ordered LiTa0.5Nb0.5O3 (R3, No. 146) by mBJ => calculated E_g (direct) 5.002 eV
monoclinic hafnium dioxide (P2_1/c, No. 14), at 12 GPa by HSE06@PBE => calculated E_g (direct) 6.478 eV; vs observed: HfO2 (monoclinic, P21/c) at ambient pressure: smallest direct gap 5.61 eV (powder, 300 K, diffuse reflectance)
Na2WSe4 (P-62m, No. 189) by hybrid DFT (HSE06) (remark: doubtful: the step to a band edge, which was taken from another method's bands, may not hold here) => calculated E_g (direct) 0.627 eV
tetragonal WO3 (P4/ncc), at 8 GPa by DFT (LDA) => calculated E_g (direct) 1.314 eV; vs observed: WO3 (P21/c) at ambient pressure: smallest direct gap 3.5 eV (direct optical gap, photoelectrochemical)
GeSiO4 (F-43m), on the lattice of HfSiO4 by RPBE => calculated E_g (direct) 1.058 eV
BaZrO3 (Pm-3m), on the lattice of BaMoO3 by DFT (r2SCAN) => calculated E_g (direct) 4.045 eV; vs observed: unstrained BaZrO3 (cubic perovskite, Pm-3m): smallest direct gap 4.86 eV (UV-visible transmittance)
K2Na2OI2 (I4/mmm, No. 139), (001) biaxial strain, ε = +3.6% by HSE06@PBE => calculated E_g (direct) 2.967 eV
6H-zinc(II) sulfide, (0001) biaxial strain, ε = -1.6% by HSE06@PBE => calculated E_g (direct) 3.448 eV; vs observed: unstrained ZnS (6H, P63mc): band gap 3.84 eV
cubic NaTaO3 (Pm-3m), +3% uniaxial strain along [001] by hybrid DFT (HSE06) => calculated E_g (direct) 4.298 eV; vs observed: unstrained NaTaO3 (orthorhombic perovskite, Pnma): band gap 4.0 eV
sodium selenite (P321, No. 150), (0001) in-plane biaxial strain of +2.25%, no out-of-plane cell relaxation by HSE06@PBE => calculated E_g (direct) 5.693 eV
Ge2BiSb3Te8 (Pm, No. 6), (001) biaxial strain, ε = +1.5% by HSE06@PBE (remark: doubtful: the step to a band edge, which was taken from another method's bands, may not hold here) => calculated E_g (direct) 0.426 eV
eitelite Na2MgC2O6, at 2.5 GPa by DFT-PBE => calculated E_g (direct) 4.608 eV